{"compound": "rocksalt BaO", "space_group": "#225", "system": "single point on the r2SCAN geometry", "method": "G0W0 from r2SCAN", "calculated smallest valence-to-conduction band separation at the same k-point [eV]": 3.84, "lab value": "smallest direct gap 3.98 eV (NaCl type, single crystal, 2 K, direct gap at X point)"}
{"compound": "Tl4Ta2S11", "space_group": "#2", "method": "vdW-DF-cx", "formation energy [eV/atom]": -0.59}
{"compound": "cubic SiB6", "method": "HSEsol", "formation energy [eV/atom]": 0.51, "lab value": "SiB6 (phase not stated): formation enthalpy -122 kJ/mol"}
{"compound": "rutile MnF2", "space_group": "P42/mnm", "method": "OFR2", "length of lattice vector a [Å]": 4.838, "lattice parameter c [Å]": 3.281, "lab value": "a = 4.87, c = 3.28 Å (rutile)"}
{"compound": "B1 ZrC", "method": "optB86b-vdW", "formation energy [eV/atom]": -0.97, "lab value": "formation enthalpy -47 kcal/mol (single crystal, 298.15 K)"}
{"compound": "Ag2WO4", "space_group": "#34", "method": "B3LYP", "remark": "without LO-TO splitting", "highest optical phonon frequency at Γ [cm-1]": 901, "lab value": "Ag2WO4 (Fd-3m): highest zone-centre phonon 912 cm⁻¹ (powder, micro-Raman)"}
{"compound": "kotoite-type Mg3(BO3)2", "method": "HSE06+D3", "cell volume per atom [Å³/atom]": 9.0, "lab value": "volume 9.29 Å³/atom (diffraction)"}
{"compound": "1T-TiSe2", "space_group": "P-3m1", "method": "r2SCANh", "remark": "without LO-TO splitting", "highest optical phonon frequency at Γ [cm-1]": 311}
{"compound": "TmNi2B2C", "space_group": "#139", "method": "optB86b-vdW", "formation energy [eV/atom]": -0.56}
{"compound": "chalcopyrite CuInTe2", "method": "rVV10", "shear modulus (isotropic average) [GPa]": 17.8, "orientation-averaged Young's modulus [GPa]": 47.0, "ν (polycrystalline)": 0.319, "elastic stiffness coefficient c11 [GPa]": 57.8, "elastic stiffness coefficient c12 [GPa]": 36.6, "elastic stiffness coefficient c13 [GPa]": 35.7, "lab value": "Young's modulus 64 GPa (chalcopyrite, ultrasound), Poisson's ratio 0.313"}
{"compound": "orthorhombic perovskite SmFeO3", "method": "PBE+D3", "formation energy [eV/atom]": -2.44, "lab value": "formation enthalpy -1367 kJ/mol (compiled experimental thermochemistry)"}
{"compound": "KSbSe2", "space_group": "#2", "method": "DFT-HSE06", "remark": "it relaxed far from the starting structure", "calculated smallest valence-to-conduction band separation at the same k-point [eV]": 1.98}